1. hexagonal Mo-Fe compound MoFe$_{3}$ (space group P6$_{3}$/mmc): EAM (force field) volume 12.6 Å³ per atom
2. monoclinic WV$_{2}$Ge$_{2}$Si$_{4}$ (space group C2/m): DFT (r2SCAN) volume 13.5 Å³ per atom
3. hexagonal molybdenum disulfide (space group P$\bar{6}$m2): PET-OMat-S+D3(BJ) (machine-learned potential) volume 18.7 Å³ per atom [observed: MoS2 (R3m): volume 17.68 Å³/atom (diffraction)]
4. GaAl4Sb2As3 (space group I-4m2): hybrid DFT (HSE06) volume 25.2 Å³ per atom
5. tetragonal Sc-Ni-In compound Sc$_{4}$NiIn$_{3}$ (space group P4/mmm), nonmagnetic calculation: DFT-PBEsol volume 19.9 Å³ per atom
6. L21-TiNi$_{2}$Al, (001)-plane biaxial strain: -1.6%: LAK volume 12.8 Å³ per atom
7. 3R-tungsten disulfide (space group R3m), uniaxially strained by +0.5% along [1$\bar{1}$00]: r2SCAN+D3(BJ) volume 18.0 Å³ per atom [observed: unstrained WS2 (R3m): volume 17.74 Å³/atom (diffraction)]
8. scheelite scandium vanadate, (001)-plane biaxial strain: +1%: SevenNet-l3i5 (machine-learned potential) volume 10.9 Å³ per atom [observed: unstrained ScVO4 (I41/amd): volume 11.72 Å³/atom (diffraction)]
9. tetragonal MgAg$_{2}$SiTe$_{4}$ (space group I$\bar{4}$2m), uniaxially strained by -1% along [110]: DFT-PBEsol volume 30.4 Å³ per atom
10. hexagonal Ti$_{2}$PBi (space group P6$_{3}$/mmc): DFT (LDA) volume 17.8 Å³ per atom
11. monoclinic Pb$_{4}$Cd$_{2}$Te$_{5}$Se (space group C2/m), (001)-plane biaxial strain: -3%: PBE0 volume 30.7 Å³ per atom
12. orthorhombic Mg$_{3}$P$_{2}$O$_{8}$ (space group Cmce), (001)-plane biaxial strain: +2%: DFT (r2SCAN) volume 10.0 Å³ per atom [observed: unstrained Mg3P2O8 (P21/c): volume 12.18 Å³/atom (diffraction)]
13. hexagonal Y$_{2}$InC (yttrium indium carbide) (space group P6$_{3}$/mmc): r2SCAN+SOC volume 23.0 Å³ per atom
14. InYAl2N4 (space group P3m1), +3% biaxial strain in the (0001) plane: DFT-PBEsol volume 13.8 Å³ per atom
15. Sc4CoCu3 (space group P4/mmm), -2.4% biaxial strain in the (001) plane: DFT (r2SCAN) volume 16.3 Å³ per atom
16. monoclinic Pd-Ag-Sn compound PdAg$_{2}$Sn$_{4}$ (space group C2/m): r2SCAN+rVV10 volume 22.0 Å³ per atom